First-principles data

* Co1 Hf2 Sb1 in P21/m: DFT (r2SCAN) shortest Hf–Co bond length 2.60 angstrom, shortest Co–Sb bond length 2.61 angstrom
* Ca2B5O9Cl·H2O in Cc: DFT (r2SCAN) volume per atom 10.2 Å³/atom; vs measured: volume 10.22 Å³/atom (diffraction)